strontium palladium phosphide (SrPdP) (I4₁md) by DFT (r2SCAN) -> length of lattice vector a 4.248 Å, lattice parameter c 14.42 Å, density 5.743 g/cm3, mean nearest-neighbor separation 2.674 Å, shortest center-to-vertex distance in the Sr coordination polyhedron 3.196 Å, longest Sr–X distance (X = first-shell neighbor) 3.241 Å
Ca2NiCu (Amm2) by hybrid DFT (HSE06) -> density of states N(E) averaged over approximately E_F ± 0.2 eV 0.446 states/eV per atom, Fermi velocity averaged over the Fermi surface 4.931 10⁵ m/s
Cd₂Mn₃SSe₄ (R3m) by DFT (PBEsol) (remark: not the ground state) -> lowest ω_opt(Γ) (< 0 if imaginary) 24.67 cm⁻¹
tantalum selenide (Ta₂Se₃) (P2₁/m), (010)-plane biaxial strain: -3% by DFT (LDA) -> V/N 18 A^3/atom
potassium cobalt sulfide (KCoS₂) (R3m) by PET-OMat-S (machine-learned potential) -> Voigt–Reuss–Hill shear modulus 35.37 GPa, aggregate Young's modulus Y (VRH) 89.18 GPa, C11 122.9 GPa, C12 47.26 GPa, C13 28.77 GPa, C33 107.6 GPa
Nb-V-Al compound Nb₂VAl₃ (C2/m) by DFT (r2SCAN) -> density of states N(E) averaged over approximately E_F ± 0.4 eV 0.553 states/eV per atom, highest phonon frequency at q = 0 for the cell used in the calculation 334.8 cm⁻¹
Ag₃TeF (R3) by DFT (r2SCAN) (remark: doubtful) -> ε_s 17
NiCuIn (Imma), on the lattice of NiAuIn by r²SCAN+rVV10 -> density of states N(E) averaged over approximately E_F ± 0.2 eV 0.425 states/eV per atom, largest atomic spin magnetic moment 0.000 μB
ordered Sr₂Sn₀.₅Ge₀.₅O₄ (C2/m) by SG4 -> orientationally averaged electronic relative permittivity ε_r,∞ 4.036, orientationally averaged refractive index in the long-wavelength limit 2.009
Mn-Fe-Co compound MnFe₂Co (R3̄m) by DFT (PBEsol) (remark: doubtful; without LO-TO splitting) -> highest-frequency Γ mode without LO–TO splitting 261 cm⁻¹
gold zinc tin telluride (Au₂ZnSnTe₄) (I4̄) by optPBE-vdW -> V/N 33 A^3/atom
vanadium boride (VB₂) (R3̄m) by RPA@r²SCAN -> ΔH_f -0.6 eV per atom [measured: VB2 (P6/mmm): formation enthalpy -203.76 kJ/mol, or -0.70394 eV/atom (298 K)]
sodium palladium oxide (Na₂Pd₃O₄) (Immm), -2% axial strain in the [001] direction by hybrid DFT (HSE06) -> longest Na–X distance (X = first-shell neighbor) 2.348 Å, mean transverse normal strain 0.235 %
Nb-Cu compound NbCu (P2/m) by DFT (PBEsol) -> V/N 14 A^3/atom
Ta-W compound Ta₄W (R3̄m) by DFT (r2SCAN) -> V/N 18 A^3/atom
GeO₂ (P3̄m1) by DD-r²SCANH -> calculated smallest direct gap 6.981 eV [measured: GeO2 (rutile, P42/mnm): band gap 4.6 eV (single crystal, spectroscopic ellipsometry)]
ordered Sn₀.₅Si₀.₅HfO₄ (Immm) by HSE06+BSE -> n_BSE(589 nm) 2.033
TiNi4Ga (F-43m) by DFT (r2SCAN) -> density 8.171 g/cm3, mean nearest-neighbor separation 2.464 Å, length of lattice vector a 6.592 Å, ⟨d⟩ from the Ti site to its 16 NNs 2.763 Å
diamond (C), (110)-plane biaxial strain: +1.2% by PET-OMAD-S (machine-learned potential) -> V/N 6 A^3/atom [measured: unstrained C (Fd-3m): volume 5.67 Å³/atom (diffraction)]
V-Pd compound V₅Pd (Cmmm), -1.5% axial strain in the [001] direction by hybrid DFT (HSE06) -> calculated energy gap 0.0 eV
cesium rubidium palladium hydride (CsRbPdH₂) (R3m) by hybrid DFT (HSE06) -> V/N 32 A^3/atom
ordered CuZn₀.₅Cd₀.₅VO₄ (C2/m), (001)-plane biaxial strain: +4.5% by DFT (r2SCAN) -> V/N 12 A^3/atom
InB₃Sb₂As₂ (Amm2), (001)-plane biaxial strain: -3% by hybrid DFT (HSE06) -> lowest ω_opt(Γ) (< 0 if imaginary) 25.02 cm⁻¹
strontium zinc gallium silicide (Sr₃ZnGa₃Si₂) (P6̄2m) by DFT (PBEsol) -> C33 94.90 GPa, C44 41.40 GPa, Poisson's ratio from the Hill-averaged bulk and shear moduli 0.247, isotropic aggregate V_P 4.253 km/s, polycrystalline transverse sound velocity 2.465 km/s, Debye temperature Θ_D from the average sound velocity 288.8 K